- hexagonal ScRu$_{3}$B$_{2}$ (P6/mmm, no. 191): DFT (r2SCAN) volume 12.5 Å³ per atom
- tetragonal SrMg$_{6}$Y (P4/mmm, no. 123): SCAN+rVV10 volume 27.2 Å³ per atom
- tetragonal MgZnGeS$_{4}$ (I$\bar{4}$, no. 82), -2.4% uniaxial strain along [110]: PET-OMat-S+D3(BJ) (machine-learned potential) volume 20.9 Å³ per atom
- TaWSi2C4 (P3m1): rev-vdW-DF2 volume 11.9 Å³ per atom
- CoNiCuSn (Pmmm): hybrid DFT (HSE06) volume 12.8 Å³ per atom
- orthorhombic ZrTaAl (Imma, no. 74): hybrid DFT (HSE06) volume 19.2 Å³ per atom
- tetragonal TiMoSb (I4mm, no. 107): MACE-MPA-0 (machine-learned potential) volume 17.5 Å³ per atom
- YRhF₆ (R3̄): r2SCAN-L (remark: doubtful: it relaxed to a cell whose proportions differ from the given one's by over 8%) volume 14.3 Å³ per atom
- tetragonal BaMgPF (P4/nmm, no. 129): DFT (PBEsol) volume 21.5 Å³ per atom
- ZrGaAl2 (I4/mmm), at 20 GPa: vdW-DF3-opt1 volume 15.1 Å³ per atom
- monoclinic scandium(III) sulfide (C2/m, no. 12): hybrid DFT (HSE06) volume 21.3 Å³ per atom
- TiAl5 (Amm2): EAM (force field) volume 17.3 Å³ per atom
- BeSnPAs (I212121): DFT-LDA volume 20.2 Å³ per atom
- cubic Co$_{3}$AgC (Pm$\bar{3}$m, no. 221): DFT-LDA volume 10.4 Å³ per atom
- cubic NbRhSn (F$\bar{4}$3m, no. 216), -0.75% uniaxial strain along [111]: OFR2 volume 19.2 Å³ per atom; vs expt.: unstrained NbRhSn (F-43m): volume 19.21 Å³/atom (diffraction)
- YAlPAs (R3m): r2SCAN+D3(BJ)-ATM volume 26.5 Å³ per atom
- SiSe2 (Ibam), at 8 GPa: r2SCAN+rVV10 volume 21.7 Å³ per atom; vs expt.: SiSe2 (Ibam) at ambient pressure: volume 28.25 Å³/atom (diffraction)
- rhombohedral CsCaN$_{3}$O$_{6}$ (R3, no. 146): r2SCAN0+SOC volume 15.3 Å³ per atom
- trigonal Mg$_{3}$Hg$_{2}$ZnTe$_{6}$ (P3m1, no. 156): DFT (PBEsol) volume 32.8 Å³ per atom
- orthorhombic VMo$_{5}$ (Cmmm, no. 65): DFT (r2SCAN) volume 15.2 Å³ per atom
- hexagonal copper aluminum disulfide (P6$_{3}$/mmc, no. 194), -1.2% uniaxial strain along [11-20]: DFT (r2SCAN) volume 18.4 Å³ per atom; vs expt.: unstrained CuAlS2 (I-42d): volume 18.57 Å³/atom (diffraction)
- tetragonal CaPdNiP$_{2}$ (I$\bar{4}$m2, no. 119): DFT-LDA volume 14.8 Å³ per atom
- monoclinic In$_{2}$Al$_{3}$GaAs$_{4}$P$_{2}$ (Cm, no. 8), at 4 GPa: DFT-LDA volume 22.1 Å³ per atom
- SiSe2F5 (C2/m): HSE06+D3(BJ) volume 15.7 Å³ per atom